First-principles data

vdW-DF3-opt2 predicts that V₅Ru₃ [P4/mmm] has a density of states within about 0.2 eV of the Fermi energy of 1.107 states/eV per atom.

PBEsol gives Ca₃RhCu [P2₁/m] (remark: doubtful) a density of states within about 0.2 eV of the Fermi energy of 0.365 states/eV per atom.

rSCAN gives Si₃Mo₂C₂N₃ [R3m] (at 16 GPa) a density of states within about 0.2 eV of the Fermi energy of 0.201 states/eV per atom.

r2SCAN+rVV10 gives Mo2VSe6 [C2/m] a density of states within about 0.2 eV of the Fermi energy of 0.405 states/eV per atom, an electron spin polarization in an energy window around E_F of 44.16 % and a largest on-site spin moment of 1.064 μB.

PBEsol predicts that CeAu₂Ga₂ [I4/mmm] (on the lattice of CeAu2Si2) (remark: doubtful) has a density of states within about 0.2 eV of the Fermi energy of 1.550 states/eV per atom and a largest on-site spin moment of 0.508 μB.

In the lab, Co0.75Mn0.25 (alloy, Fm-3m) shows an ordered moment of 0.6 μB (for Co, average moment). AM05 gives MnCo₃ [P6₃/mmc] a density of states within about 0.2 eV of the Fermi energy of 1.608 states/eV per atom, an electron spin polarization in an energy window around E_F of 34.91 % and a largest on-site spin moment of 0.546 μB.

As measured, unstrained MnCo2Ge (Fm-3m) has an ordered moment of 3.61 μB (for Mn, spin moment, neutron scattering). BLYP predicts that Heusler MnCo₂Ge (+0.8% biaxial strain in the (001) plane) has a density of states within about 0.2 eV of the Fermi energy of 0.368 states/eV per atom, a mean carrier speed at the Fermi energy of 4.748 10⁵ m/s, an electron spin polarization in an energy window around E_F of 79.19 %, a largest on-site spin moment of 3.048 μB, an E(ε) − E(0) of 0.996 meV atom⁻¹ and a mean biaxial stress (tension positive) of 1.515 GPa.

LDA gives YTi₂S₄I [P4/mmm] (-3% biaxial strain in the (001) plane) a density of states within about 0.2 eV of the Fermi energy of 0.790 states/eV per atom.

TPSS predicts that RePd₆Au₂ [C2/m] (+1% biaxial strain in the (010) plane) has a density of states within about 0.2 eV of the Fermi energy of 1.179 states/eV per atom.

PBEsol gives YB₆ [Pm3̄m] (+2% uniaxial strain along [111]) a density of states within about 0.2 eV of the Fermi energy of 0.120 states/eV per atom, an E(ε) − E(0) of 1.043 meV atom⁻¹ and a uniaxial stress σ (positive in tension) of 1.667 GPa.

v2-sregTM predicts that Fe₂SiGe [P2₁] has a density of states within about 0.2 eV of the Fermi energy of 0.723 states/eV per atom, an electron spin polarization in an energy window around E_F of -72.36 % and a largest on-site spin moment of 1.145 μB.

LDA gives Ti2Mo2Ru [I4/mmm] (+2.4% uniaxial strain along [100]) a density of states within about 0.2 eV of the Fermi energy of 0.513 states/eV per atom.

LDA+U gives GdPdGe [P6̄2m] a density of states within about 0.2 eV of the Fermi energy of 0.306 states/eV per atom, an electron spin polarization in an energy window around E_F of 7.14 % and a largest on-site spin moment of 6.922 μB.

r²SCAN gives Ir₃CuAl₃ [R3m] (-1.2% biaxial strain in the (10-10) plane) a density of states within about 0.2 eV of the Fermi energy of 0.574 states/eV per atom, an E(ε) − E(0) of 5.373 meV atom⁻¹ and a mean biaxial stress (tension positive) of -5.169 GPa.

vdW-DF2 predicts that body-centered cubic Sn (at 3 GPa) has a density of states within about 0.2 eV of the Fermi energy of 0.667 states/eV per atom and a mean carrier speed at the Fermi energy of 12.46 10⁵ m/s.

HISS predicts that L12 Pt₃Ge [Pm3̄m] has a density of states within about 0.2 eV of the Fermi energy of 0.259 states/eV per atom, a mean carrier speed at the Fermi energy of 4.428 10⁵ m/s, a Hill-averaged shear modulus G_H of 56.69 GPa, a polycrystalline Young's modulus (Hill) of 157.9 GPa, a stiffness matrix element C11 of 301.1 GPa and a stiffness matrix element C12 of 217.9 GPa.

When unstrained PuSb (Fm-3m) is measured, the ordered moment is 0.63 μB (for Pu). PBEsol gives rocksalt PuSb (+1.5% biaxial strain in the (001) plane) a density of states within about 0.2 eV of the Fermi energy of 4.275 states/eV per atom, a mean carrier speed at the Fermi energy of 0.660 10⁵ m/s, an electron spin polarization in an energy window around E_F of 97.65 %, a largest on-site spin moment of 5.020 μB, an E(ε) − E(0) of 7.320 meV atom⁻¹ and a mean biaxial stress (tension positive) of 2.566 GPa.

LAK gives MoRh3Co2 [P-6m2] a density of states within about 0.2 eV of the Fermi energy of 0.700 states/eV per atom, an electron spin polarization in an energy window around E_F of -28.00 % and a largest on-site spin moment of 2.117 μB.

PBEsol predicts that Co₄Ru₅ [I4/mmm] (+1% uniaxial strain along [110]) has a density of states within about 0.2 eV of the Fermi energy of 1.230 states/eV per atom, an E(ε) − E(0) of 1.300 meV atom⁻¹ and a uniaxial stress σ (positive in tension) of 3.587 GPa.

PBEsol predicts that EuLiP [P63/mmc] has a density of states within about 0.2 eV of the Fermi energy of 1.528 states/eV per atom, an electron spin polarization in an energy window around E_F of 99.37 % and a largest on-site spin moment of 6.572 μB.

PBEsol predicts that HfMn₂As₂ [I4/mmm] (+0.5% biaxial strain in the (110) plane) has a density of states within about 0.2 eV of the Fermi energy of 0.829 states/eV per atom, an E(ε) − E(0) of 0.595 meV atom⁻¹ and a mean biaxial stress (tension positive) of 1.207 GPa.

BEEF-vdW gives Cr8Al [I4/mmm] a density of states within about 0.2 eV of the Fermi energy of 0.737 states/eV per atom.

HSE06 predicts that Sr₄Ni₃Sb [Pmm2] has a density of states within about 0.2 eV of the Fermi energy of 0.334 states/eV per atom.

PBEsol+SOC predicts that Mn₂Fe₅Ni₃ [P2/m] (remark: doubtful) has a density of states within about 0.2 eV of the Fermi energy of 0.984 states/eV per atom, a largest on-site spin moment of 2.450 μB and a maximum on-site orbital magnetic moment (absolute value) of 0.044 μB.

PBEsol gives RuPt₆Ni [P4/mmm] a density of states within about 0.2 eV of the Fermi energy of 1.572 states/eV per atom, an electron spin polarization in an energy window around E_F of -8.92 %, a Hill-averaged shear modulus G_H of 104.0 GPa, a polycrystalline Young's modulus (Hill) of 278.3 GPa, a stiffness matrix element C11 of 397.7 GPa and a stiffness matrix element C12 of 227.4 GPa.

rev-vdW-DF2 gives SnV₂S₅Te [P3m1] (+1.5% biaxial strain in the (0001) plane) a density of states within about 0.2 eV of the Fermi energy of 0.547 states/eV per atom, an electron spin polarization in an energy window around E_F of -47.76 %, a largest on-site spin moment of 0.714 μB, an E(ε) − E(0) of 4.508 meV atom⁻¹ and a mean biaxial stress (tension positive) of 2.445 GPa.

PBEsol predicts that TaIr₂In [P4/mmm] has a density of states within about 0.2 eV of the Fermi energy of 0.766 states/eV per atom and a mean carrier speed at the Fermi energy of 3.912 10⁵ m/s.

PBEsol gives MgHfPtZn [P42/mmc] (+1.2% biaxial strain in the (001) plane) a density of states within about 0.2 eV of the Fermi energy of 0.458 states/eV per atom, an E(ε) − E(0) of 1.871 meV atom⁻¹ and a mean biaxial stress (tension positive) of 1.187 GPa.

WC gives CuS [P6₃mc] a density of states within about 0.2 eV of the Fermi energy of 0.773 states/eV per atom and a mean carrier speed at the Fermi energy of 4.327 10⁵ m/s.

PBEsol gives YRh₂B₂C [I4/mmm] (at 20 GPa) a density of states within about 0.2 eV of the Fermi energy of 0.316 states/eV per atom.

PBEsol predicts that In₂ZnSiO₄ [C2/m] (+3% biaxial strain in the (001) plane) has a density of states within about 0.2 eV of the Fermi energy of 0.043 states/eV per atom, an E(ε) − E(0) of 20.30 meV atom⁻¹ and a mean biaxial stress (tension positive) of 8.668 GPa.

OFR2 predicts that Sc₂TiNbGe₂ [P4̄m2] (+1.5% biaxial strain in the (001) plane) has a density of states within about 0.2 eV of the Fermi energy of 0.712 states/eV per atom.